DFT results

1. tetragonal barium dioxide, +1.5% shear strain between [001] and [110]: DFT-HSE06 average nearest-neighbor distance 1.877 angstrom, minimum first-shell coordination distance d_min of Ba 2.695 angstrom, d_max from Ba to its first coordination shell 2.790 angstrom
2. ZrV₅Ga₂N₂ (zirconium vanadium gallium nitride) (Amm2, orthorhombic): rev-vdW-DF2 mean density of states in a window of roughly ±0.2 eV centred on EF 0.816 states/eV per atom
3. NaAg₂TiF₇ (sodium silver titanium fluoride) (Cm, monoclinic): DFT-r2SCAN static εr 11.1
4. MoSi₂C₃ (Imm2, orthorhombic): DFT-r2SCAN lowest q = 0 optical phonon frequency ν_opt (minus sign if imaginary) 189.1 cm⁻¹
5. Na₂PbSnCl₆ (sodium lead tin chloride) (R3, rhombohedral), -1% uniaxial strain along [0001]: DFT-PBEsol volume 27.9 Å3/atom
6. SiH₃I (Pmn2₁, orthorhombic): PET-MAD-S 1.6+D3(BJ) (machine-learned potential) volume 21.2 Å3/atom; vs experiment: SiH3I (P21/c): volume 19.59 Å³/atom (diffraction)
7. Ba₂LaSbO₆ (R3̄, rhombohedral): DFT (LDA) heat of formation -3.03 eV atom⁻¹
8. niobium disilicide (Cmcm, orthorhombic): MACE-MPA-0 (machine-learned potential) (remark: without LO-TO splitting) highest Γ-point phonon frequency 359 cm⁻¹